| Formula | Space group | System | Functional | Remark | Result | measured |
|---|---|---|---|---|---|---|
| In4NPAs2 | P3m1 | at 4 GPa | MVS | - | average DOS within approximately ±0.2 eV of the Fermi level 0.040 states/eV per atom | - |
| NbCrPt6 | P-6m2 | - | r²SCAN | - | B0 252 GPa | - |
| monoclinic Hf2CoNiSi4 | Pm | - | r²SCAN | - | average DOS within approximately ±0.2 eV of the Fermi level 0.315 states/eV per atom | - |
| LiMgIr4Sn4 | Pmm2 | +1.5% biaxial strain in the (001) plane | r²SCAN | doubtful | strain energy per atom 4.427 meV atom⁻¹ | - |
| rhombohedral Sr3Ca5Ni2S12 | R32 | -2.4% biaxial strain in the (11-20) plane | r2SCANh | - | theoretical electronic band gap 0.9 eV | - |
| CO2 | P42/mnm | started as P42/mnm | rev-vdW-DF2 | - | V/N 14 Å^3/atom | CO2 (Pa-3): volume = 14.82 Å³/atom (150 K, diffraction) |
| trigonal Sr2MgSe3 | P-3m1 | - | HSE06+BSE | - | n_BSE(589 nm) 2.617 | - |
| tetragonal Ti8AgAuAl6 | I4/mmm | on the lattice of Ti8AgAuGa6 | GGA-PBEsol | - | theoretical electronic band gap 0.0 eV | - |
| Ba2TiOS3 | Immm | on the lattice of Ba2HfOS3 | r²SCAN | - | GH 32.08 GPa; Young's modulus (Voigt–Reuss–Hill average) 79.40 GPa; isotropic Poisson ratio (VRH) 0.237; longitudinal acoustic velocity (polycrystalline average) 4.668 km/s; transverse wave speed cT in a polycrystalline solid 2.739 km/s | - |
| tetragonal Ir3Pt4Cu | P4/mmm | on the lattice of Co3Pt4Cu | MACE-MPA-0 (machine-learned potential) | - | B0 446 GPa | - |
| hexagonal SrRhO3 | P6_3/mmc | - | GGA-PBEsol | doubtful | optical extinction coefficient at a wavelength of 193 nm 1.395 | - |
| rhombohedral CdSnO3 (cadmium metastannate) | R32 | on the lattice of ZnSnO3 | PBEsol+D3(BJ) | - | directional harmonic mean hole mass ⟨1/mh*⟩⁻¹ 1.258 m_e | - |